Calculated properties

1. chalcopyrite copper gallium diselenide [I-42d]: OFR2 bulk modulus B 72 GPa [lab value: bulk modulus = 71 GPa (chalcopyrite)]
2. rock-salt strontium oxide [Fm-3m]: PBEsol, at 300 K with vibrations, on the crystal relaxed again in that mean atomic volume 17.0 Å³/atom [lab value: volume = 14.99 Å³/atom (diffraction)]
3. rock-salt titanium carbide: rVV10 bulk modulus B 244 GPa [lab value: bulk modulus = 240 GPa]
4. lithiophilite (lithium manganese phosphate): PBE+D3 (remark: D3 may have made this false) a 10.393 angstrom, b-axis lattice constant 6.082 angstrom, cell length c 4.726 angstrom [lab value: a = 10.46, b = 6.1, c = 4.744 Å (diffraction, on the paper's own axes)]
5. α-strontium phosphate [R-3m]: HSE a 5.409 angstrom, cell length c 19.820 angstrom [lab value: a = 5.388, c = 19.786 Å (300 K, diffraction)]
6. orthorhombic gadolinium aluminate: BEEF-vdW theoretical minimum vertical gap between the valence and conduction bands 3.08 eV [lab value: optical gap = 7.08 eV (host exciton energy)]
7. α-NbO2 [I41/a]: BLYP formation energy from the elements -2.70 eV/atom [lab value: formation enthalpy = -796.2 kJ/mol (298 K)]
8. CdCsSe$_{3}$Tb [Cmcm]: SCAN mean atomic volume 31.8 Å³/atom [lab value: volume = 31.23 Å³/atom (153 K, diffraction)]